intermetallic La2Pd6Al in P-3m1, (10-10) surface plane, 19.8 Å thick film
functional: r²SCAN
work function Φ: 3.2 eV

intermetallic LaTa2Ru3 in P4/mmm, (1 1 0) surface plane, 8.9 Å thick film
functional: r²SCAN
work function Φ: 3.7 eV

intermetallic Sc5Ni4Zn in P4/mmm, (1 1 0) surface plane, 4.5 Å thick film
functional: r²SCAN
work function Φ: 3.4 eV

MoVS3Se in Cm, freestanding sheet, 1 monolayer
functional: DFT-LDA
remark: doubtful
work function Φ: 6.1 eV

Pd7CuP2 (palladium copper phosphide) in I4/mmm, (1 0 0) surface plane, 7.8 Å thick film
functional: r²SCAN
work function Φ: 4.7 eV

intermetallic CaPtAl in P4/nmm, (1 0 0) surface plane, 4.2 Å thick film
functional: AM05
work function Φ: 2.0 eV

NbIrB3 (niobium iridium boride) in Cmcm, (0 0 1) surface plane, 7.9 Å thick film
functional: GGA-PBEsol
work function Φ: 5.2 eV

intermetallic Ti3Au4Al in I4/mmm, (1 0 0) surface plane, 11.0 Å thick film
functional: r²SCAN
remark: doubtful
work function Φ: 4.2 eV

intermetallic Ir5ZnAl4 in P4/mmm, (1 0 1) surface plane, 11.7 Å thick film
functional: GAM
work function Φ: 3.9 eV

CoPdSi (cobalt palladium silicide) in P4/nmm, (1 0 0) surface plane, 3.5 Å thick film
functional: PBEsol+SOC
work function Φ: 4.8 eV

La6CuSe5 (lanthanum copper selenide) in C2/m, (0 1 0) surface plane, 19.1 Å thick film
functional: GGA-PBEsol
work function Φ: 2.7 eV

intermetallic Mg8Pd2Sn3 in Cmmm, (1 0 0) surface plane, 13.0 Å thick film
functional: OFR2
work function Φ: 3.9 eV

iron disilicide (FeSi2) in Fm-3m, (1 1 0) surface plane, 3.8 Å thick film
functional: GGA-PBEsol
work function Φ: 4.8 eV
experimental value: FeSi2 (Cmce): work function 4.7 eV (film, ultraviolet photoelectron spectroscopy)

Li2AuSn2 in I41/amd, (001) surface, 4.9 Å film
functional: GGA-PBEsol
work function Φ: 3.4 eV

intermetallic NiAgAl3 in R3m, (11-20) surface plane, 5.7 Å thick film
functional: r²SCAN
work function Φ: 4.3 eV

zircon-type praseodymium chromate(V), (1 1 0) surface plane, 10.2 Å thick film
functional: GGA-PBEsol
work function Φ: 4.6 eV

V10Co in C2/m, (100) surface, 10.4 Å film
functional: HSE
work function Φ: 3.6 eV

Y2Cr2C3 (yttrium chromium carbide) in C2/m, (0 1 0) surface plane, 6.7 Å thick film
functional: HSE
work function Φ: 3.4 eV

Mg4IrCu2, (0001) film, about 14 Å thick (on the ordered crystal's own axes), with In for the outermost Mg
functional: GGA-PBEsol
work function Φ: 4.4 eV

V5Al2 in C2/m, (001) surface, 19.9 Å film
functional: r²SCAN
work function Φ: 3.6 eV

NaRuBi2O6 (sodium ruthenium bismuth oxide) in P21/c, (0 0 1) surface plane, 16.0 Å thick film
functional: GGA-PBEsol
remark: not the ground state
work function Φ: 4.1 eV

intermetallic Mg6Pd2Zn in P-3m1, (11-20) surface plane, 6.9 Å thick film
functional: rev-vdW-DF2
work function Φ: 3.9 eV

intermetallic Nb3Pd in Cmmm, (0 1 0) surface plane, 4.4 Å thick film
functional: r²SCAN
work function Φ: 4.3 eV

OsTlOCl4, phosphorus at the oxygen position in a sheet, 1/4 substitution
functional: GGA-PBEsol
work function Φ: 6.3 eV